hexagonal LiCu2Cd (P63/mmc, #194) / PET-MAD-S 1.6 (machine-learned potential) / volume 14.8 Å³/atom
lonsdaleite (carbon), neutral hydrogen at an interstitial site, 72-atom cell, chemical potentials of the pure elements / DFT (PBEsol) / formation energy 5.17 eV
orthorhombic ordered W0.5Mo0.5S2 (Pmmn, #59), 2D sheet, 2-layer / HSEsol / computed smallest direct gap 2.254 eV [experiment: bulk W0.5Mo0.5S2 (alloy, 2H, P63/mmc): smallest direct gap 1.94 eV (80 K, reflectance spectroscopy)]
orthorhombic Ge2N2O(010) surface (Cmc21, #36), 11.7 Å thin film / DFT-LDA / electron affinity 5.16 eV
tetragonal Pb4CdTe5(110) surface (I4/m, #87), 21.2 Å thin film / DFT (r2SCAN) / ionization potential 4.67 eV
wurtzite boron nitride, neutral nitrogen-site vacancy, 48-atom simulation cell, N-rich chemical potentials / PET-OMat-S (machine-learned potential) / formation energy 5.31 eV
monoclinic AlB5N6 (Cm, #8), 2D sheet, 2-layer / HSE06@PBE / computed band gap 4.12 eV
rhombohedral InAlS3(11-20) surface (R3c, #161), 9.5 Å thin film / DFT (PBEsol) / computed smallest direct gap 1.304 eV
orthorhombic zinc monoantimonide(001) surface, 8.1 Å thin film / DFT (r2SCAN) / surface energy 0.35 J/m2
orthorhombic Ti2N2O (Cmc21, #36) / MACE-MPA-0 (machine-learned potential) / formation energy -1.91 eV/atom
InBPSb (P3m1) / PET-OMat-S+D3(BJ) (machine-learned potential) / volume 21.6 Å³/atom
orthorhombic Cd3SSeTe(100) surface (Imm2, #44), 6.6 Å thin film / PBE0@PBE / computed band gap 2.64 eV
HgTe (F-43m), (110) surface, 9.2 Å film / DFT (r2SCAN) / mean distance to the nearest neighbour 2.771 Å / distance between the film's outermost nuclei 7.533 Å / shortest distance between two atoms 2.771 Å
α-germanium telluride(11-20) surface (R3m, #160), 8.5 Å thin film / DFT (r2SCAN) / electron affinity 4.07 eV [experiment: GeTe (R3m): electron affinity 4.2 eV (2e+20 carriers per cm³, from Al-Al2O3-GeTe junction, tunnelling)]
V2ZnAl (P4/mmm), (110) surface, 9.1 Å film / PW91 / work function 4.14 eV
trigonal Si3C (P3m1, #156), neutral oxygen at an interstitial site, 36-atom supercell / DFT (PBEsol) / density of states within about 0.4 eV of the Fermi level 0.210 states/eV per atom